Within r²SCAN+U, Cs3NiO6 [P-1, triclinic] is found to have a volume of 23.1 Å³/atom. beryllium chromium sulfide (BeCr2S4) [Fd-3m, cubic] was studied in r2SCAN, where its largest atomic moment equals 2.66 μB, its magnetisation equals 0.00 T and its lead of parallel spins over the best other order equals -27 meV per magnetic atom. Within r2SCAN, LaLuAl2O6 [R32] is found to have a volume of 10.4 Å³/atom. Within r2SCAN, D022 Ni3V [I4/mmm, tetragonal] is found to have a volume of 10.9 Å³/atom. Measurements on Ni3V (I4/mmm) find a volume of 11.31 Å³/atom (diffraction).